Compound	Space group	System	Method	Result	measured
ε-InSe	#187	-	DFT-HSE06	calculated electronic band gap 1.1 eV	band gap = 1.31 eV (4 K, near-band-edge photoluminescence peak)
rhombohedral BaGdO2	#166	neutral O vacancy defect (Vac_{O})	DFT-r2SCAN	net magnetic moment of the vacancy supercell relative to the pristine supercell 0.23 μB	-
(131)-oriented orthorhombic MnNi2Pt3 surface	#65	-	DFT-r2SCAN	vacuum work function 4.9 eV	-
orthorhombic MnIrO4	#65	-	DFT-r2SCAN	net spin moment 0.3 μB per atom	-
triclinic U2B2O8(SeO3)	#2	-	G0W0@r²SCAN	calculated G₀W₀ quasiparticle band gap 5.20 eV	-
hexagonal Zn2ScAlO5	#194	-	DFT-r2SCAN	bulk elastic modulus 181 GPa	-
triclinic (NH4)3RbSn4Cl12	#1	-	DFT-r2SCAN	atomic volume 21 Å³ per atom	-
KMg4P3	Cmcm	-	DFT-HSE06	calculated min. direct gap 2.42 eV	-
tetragonal Mn2Pt2SbSe	#115	elements: metals	DFT-r2SCAN	minimum site-exchange energy of two unlike atoms 1.34 eV	-
monoclinic Li4CdGe2Te3Se4	#5	-	r²SCAN+rVV10	formation enthalpy -0.8 eV atom⁻¹	-
(011)-oriented MnP-type FeAs surface	-	slab: large	DFT-r2SCAN	energy of hydrogen adsorption with the regularized-restored SCAN (r²SCAN) functional 0.01 eV; r²SCAN adsorption energy of CO -1.13 eV; atomic hydrogen adsorption energy minus CO adsorption energy from the r²SCAN meta-GGA 1.14 eV	-
orthorhombic ordered Ni2Ge0.5Si0.5	#31	C interstitial (C_{i})	DFT-r2SCAN	C binding energy (one added atom) -2.71 eV; relaxation volume Ω_rel of an interstitial carbon atom 8.0 Å3; net spin moment change of the simulation cell after inserting one carbon atom 0.00 μB	-